| compound | space group | case | functional | average volume per atom [Å³/atom] | observed |
|---|---|---|---|---|---|
| AgCo₃ | I4/mmm, tetragonal | ferromagnetic (100) planes stacked antiferromagnetically | PBE | 12.9 | - |
| Ti₂ZrPb₃O₉ | Cmmm, orthorhombic | at 2 gigapascals | PBEsol | 12.7 | - |
| Mo₄W | I4/m, tetragonal | +0.5% (100) biaxial strain | EAM (force field) | 15.8 | - |
| yttrium niobate | P-4m2, tetragonal | - | LDA | 10.9 | YNbO4 (C2/c): volume 12.22 Å³/atom (diffraction) |
| Nb₅TaTiN₇ | I4mm, tetragonal | at 8 gigapascals | r²SCAN+rVV10 | 10.5 | - |
| 2H-copper aluminum oxide | - | +1% (0001) biaxial strain | CHGNet 0.3.0 (machine-learned potential) | 10.4 | unstrained CuAlO2 (P63/mmc): volume 9.99 Å³/atom (diffraction) |
| V₃Ga₃N₈ | P-6, hexagonal | - | PBE | 13.2 | - |
| SnIn₂Ca | P4/mmm, tetragonal | - | PBEsol | 25.3 | - |
| CSi₂ | C2/m, monoclinic | - | CHGNet 0.3.0 (machine-learned potential) | 13.3 | - |
| Ca₂Mg₄SbBi₃ | Cm, monoclinic | - | PET-MAD-S 1.6+D3(BJ) (machine-learned potential) | 29.2 | - |
| HfZrO4 | P-4m2 | -2% uniaxial strain along [100] | PBE | 11.3 | - |
| NbHf₂TiSi₄ | Pmmm, orthorhombic | - | vdW-DF-cx | 16.2 | - |